Calculated properties

D019 Fe3Sn, spin-paired calculation by AM05 (remark: doubtful: it includes the strain energy of another functional's geometry) -> relative energy vs. the run started from ferromagnetic order 374.1 meV per Fe atom
MnNi (Amm2) by DFT-PBEsol -> atomic volume 10.7 Å³/atom; vs measured: MnNi (P4/mmm): volume 11.89 Å³/atom (diffraction)
CaCu3Ti4O12 (Im-3), +0.75% biaxial strain in the (111) plane by DFT-PBEsol -> average DOS within approximately ±0.4 eV of the Fermi level 0.167 states/eV per atom, spin polarisation near the Fermi level 2.13 %, maximum local spin moment 0.536 μ_B, total energy per atom referenced to zero strain 1.152 meV atom⁻¹, average in-plane stress (tensile positive) 2.741 GPa; vs measured: CaCu3Ti4O12 (Im-3): ordered moment 0.796 μB (for Cu, at 2 K, by neutron diffraction, on a single crystal)
O5Ta2 (Cmmm) by GW (G0W0 from PBE) -> computed smallest valence-to-conduction band gap at the same k-point 4.007 eV; vs measured: O5Ta2 (Amm2): band gap 4.0 eV (powder, diffuse reflectance)
HfN3TaV (P3m1) by PET-OMat-S (machine-learned potential) -> modulus of rigidity (Hill average) 108.4 GPa, Young's modulus E in the Hill approximation 285.3 GPa, C11 384.1 GPa, C12 163.9 GPa, C13 218.8 GPa, C33 356.0 GPa
In2O3 (P-3m1) by DFT-PBEsol -> atomic volume 12.3 Å³/atom; vs measured: In2O3 (R-3c): volume 12.61 Å³/atom (diffraction)
RuNi (R-3m) by PBE+SOC -> average DOS within approximately ±0.2 eV of the Fermi level 1.398 states/eV per atom, average Fermi velocity 3.484 10⁵ m/s
CrScSi (Amm2) by DFT-PBE -> maximum local spin moment 2.590 μ_B
macedonite (O3PbTi), uniaxial strain ∥ [110]: +0.8% by DFT-PBEsol -> hole eff. mass (directional harmonic avg.) 0.470 m_e, total energy per atom referenced to zero strain 0.473 meV atom⁻¹, axial stress under uniaxial loading (tensile positive) 1.353 GPa
Sr2NCl (R-3m), +1% biaxial strain in the (0001) plane by DFT-PBEsol -> strain component in the direction normal to (0001) -0.641 %
Al2GaInSb4 (P-4m2) by DFT (LDA) -> C13 39.94 GPa, C33 81.02 GPa, C44 37.41 GPa, Poisson's ratio (Voigt–Reuss–Hill average) 0.266, Vickers hardness (empirical model) 4.499 GPa, aggregate compressional wave velocity VP 4.280 km s⁻¹
GeSc2S4 (I-4m2) by PET-OMat-S (machine-learned potential) (remark: without LO-TO splitting) -> ω_max(Γ) 309 1/cm
ZrF4 (Ccce), at 6 GPa by PBE+D3(BJ) (remark: doubtful) -> hole eff. mass (directional harmonic avg.) 2.752 m_e
GeNiPtSi (Pmn2_1) by DFT-PBEsol -> length of lattice vector a 3.555 Å, unit-cell edge length b 5.422 Å, lattice parameter c 5.856 Å, ρ 10.43 g/cc, average distance from each atom to its closest neighbor 2.366 Å
Al4Zr2C5 (R-3m), +1.5% biaxial strain in the (0001) plane by PET-MAD-S 1.6 (machine-learned potential) -> atomic volume 12.4 Å³/atom; vs measured: unstrained Al4Zr2C5 (R3m): volume 11.86 Å³/atom (diffraction)
MoSSe (P6_3mc) by PBE+D3(BJ) -> energy relative to the ordered P-6m2 structure -7.202 meV atom⁻¹